First-principles data

formula & symmetry & method & remark & calculated band gap [eV] & expt. \\
\hline
Cd1 Se2 Zn1 & I$\bar{4}$2d, tetragonal & HSE06 & - & 1.86 & Cd1 Se2 Zn1 (alloy, F-43m): band gap 2.1 eV (experimental value quoted from Adachi's 2009 compilation) \\
La4Ga6O15 & Ima2 & HSE06 & - & 4.73 & - \\
B2 Li2 O10 Sc2 Te1 & P2$_1$/c, monoclinic & G0W0 with spin-orbit coupling & - & 6.30 & - \\
WMo3Se8 & P-6m2 & HSE06 & - & 1.33 & - \\
Ag2ZnSiTe4 & I-4 & HSE06 & - & 1.53 & - \\
NaBa4B3N6 & Im-3m & HSE06 & - & 3.21 & - \\
Cl2 K4 S1 & I4$_1$/amd, tetragonal & DD-r2SCANH & - & 5.16 & - \\
Ga5 Ge1 Sb3 Te1 & P1, triclinic & HSE06 & - & 0.94 & - \\
As1 La4 Te3 & Cmmm, orthorhombic & r2SCAN & - & 0.00 & - \\
Al3 B4 O12 Sm1 & R32, rhombohedral & DD-r2SCANH & 4f levels left out & 9.11 & - \\
Mg3WO6 & P21/c & r2SCAN & - & 3.64 & - \\
LaBi3Ni4O12 & P1 & r2SCAN+U & - & 0.94 & - \\